compound, symmetry, system, theory, remark, result, expt.
ordered Ba0.25Sr0.75S, Pm-3m, -, PBE+D3, doubtful, electron band mass 0.42 mₑ, -
CdCl2, R-3m, "2D sheet, 2-layer-thick film", revPBE+D3(BJ), -, computed direct band gap 3.893 eV, "bulk CdCl2 (R-3m): band gap 6.4 eV (single crystal, near-normal-incidence reflectance)"
B3PAsSb, P3m1, "(11-20) facet, film 5.1 angstroms in thickness", DFT (LDA), -, surface energy σ 1.57 J/m^2, -
ordered Hf0.5Ti0.5Si, Pmc21, "(110) facet, film 9.0 angstroms in thickness", PW91, -, DOS near EF (about ±0.2 eV) 0.722 states/eV per atom, -
beta-GaSe, P63/mmc, "sheet, 1 layer", PBE+D3(BJ), -, cleavage energy Ecl 0.30 J/m^2, -
CdInAlO4, R3m, "neutral vacancy on the In sublattice (V_In), 28-atom host supercell", DFT (LDA), -, net spin magnetization integrated over the cell 2.999 μB; largest on-site spin moment 0.357 μB, -
VAlO3, R-3, "(0001) facet, film 13.6 angstroms in thickness", DFT-PBEsol, -, surface energy σ 1.71 J/m^2, -
Au3Cd, Pm-3m, "(111) facet, film 9.7 angstroms in thickness", DFT-PBE, -, avg. NN distance rNN 2.953 Å; film thickness (nucleus to nucleus) 7.671 Å; minimum atomic pair distance r_min 2.947 Å, -
HfSi4C5, I-4, "(100) facet, film 10.6 angstroms in thickness", r2SCANh, "doubtful: the step to a band edge, which was taken from another method's bands, may not hold here", E_vac − E_CBM 4.91 eV, -
4H-PbI2, P63mc, "sheet, 3 layers", r2SCAN+D3(BJ), -, cleavage energy Ecl 0.17 J/m^2, -
HfSnO4, P21/m, "(010) facet, film 3.5 angstroms in thickness", DFT-PBEsol, -, E_vac − E_VBM 7.83 eV, -
Pd12In3Pb, Im-3m, -, DFT-PBE, doubtful, DOS near EF (about ±0.4 eV) 0.629 states/eV per atom, -